Ga4PN3 (P-43m), at 15 GPa / PBE / unit-cell edge length a: 4.658 angstrom / ρ_calc: 5.781 g/cm^3 / mean distance to the closest neighbouring atom: 1.995 angstrom / shortest P–neighbor distance in the first coordination shell: 2.180 angstrom / longest P–neighbour distance in the first coordination sphere: 2.180 angstrom / ΔV/V_0: -8.776 %
CdCu2O3 (No. 156), (0001)-plane biaxial strain: +1.6% / PBEsol / volume per atom: 13 Å^3/atom
InB5N5Sb (No. 156) / rVV10 / ρ_calc: 5.294 g/cm^3 / mean distance to the closest neighbouring atom: 1.644 angstrom / unit-cell edge length a: 2.793 angstrom / lattice parameter c: 16.74 angstrom / B-site bond distance averaged over the first neighbor shell: 1.652 angstrom
Rb2Ge2Cl3I3 (No. 47) / rev-vdW-DF2 / Voigt–Reuss–Hill shear modulus: 11.94 GPa / E_VRH: 30.53 GPa / ν_VRH: 0.278 / polycrystalline P-wave velocity: 3.234 km s⁻¹ / v_t (polycrystal): 1.792 km s⁻¹ / Debye temperature Θ_D from the average sound velocity: 180.2 K
NbTiCN (Cm) / r2SCAN / theoretical E_g: 0.0 eV
Zn2SeTe (P3m1), +4.5% shear strain between [11-20] and [1-100] / PET-OMAD-S (machine-learned potential) (remark: without LO-TO splitting) / highest phonon wavenumber at q = 0 (without LO–TO splitting): 210 cm⁻¹
HfV4S5Se5 (No. 156), 2 GPa / vdW-DF-cx / magnetic moment per atom: 0.2 μ_B/atom
Re2SSeTe2 (No. 156) / rev-vdW-DF2 / E_f: 0.0 eV/atom
In2GaAlN4 (No. 6), uniaxial strain ∥ [010]: -1% / GLLB-SC / effective mass of electrons: 0.15 m₀
Co3NiSi4 (No. 146) / PBE / volume per atom: 11 Å^3/atom
lithium aluminum diselenide (No. 33) / LDA / E_f: -1.1 eV/atom
B2 rhodium aluminide (No. 221) / r2SCAN / volume per atom: 13 Å^3/atom
In3O4Br (P4/mmm) / PBE (remark: doubtful) / D(E) averaged from about 0.2 eV below to about 0.2 eV above E_F: 0.037 states/eV per atom
α-Bi2SeO5 (No. 39), uniaxial strain ∥ [001]: +0.5% / PBE+D3(BJ) / volume per atom: 16 Å^3/atom [expt.: unstrained Bi2SeO5 (Aem2): volume = 15.91 Å³/atom (293 K, diffraction)]
CuGeO2 (No. 129) / PBE / volume per atom: 15 Å^3/atom
Ti2CNb (R-3m), at 2 GPa / PBE / unit-cell edge length a: 2.996 angstrom / lattice parameter c: 22.01 angstrom / ρ_calc: 5.843 g/cm^3 / mean distance to the closest neighbouring atom: 2.328 angstrom / avg. NN distance at the Nb site (12 neighbors): 3.005 angstrom
ZrSi7C8 (P3m1) / GFN1-xTB (tight binding) / theoretical minimum vertical band gap: 0.982 eV
SnPt2Te6 (No. 164), uniaxial strain ∥ [0001]: -1.6% / optB88-vdW / theoretical E_g: 0.0 eV
ordered Ge2.5Si0.5N4 (No. 6), (001)-plane biaxial strain: -1.2% / PBEsol / volume per atom: 12 Å^3/atom
Na3TaSe4 (No. 217) / PBE / volume per atom: 27 Å^3/atom
WHfTe4, sheet / PBE (remark: without LO-TO splitting) / highest phonon wavenumber at q = 0 (without LO–TO splitting): 201 cm⁻¹
Pb3Al (P-6m2) / LDA / D(E) averaged from about 0.2 eV below to about 0.2 eV above E_F: 0.586 states/eV per atom / average Fermi velocity: 9.312 10⁵ m/s
Ru3Ga (I4/mmm) / r2SCAN / theoretical E_g: 0.0 eV
bismuth triselenide (No. 62) / PBE+D3(BJ) / volume per atom: 27 Å^3/atom [expt.: volume = 28.11 Å³/atom (diffraction)]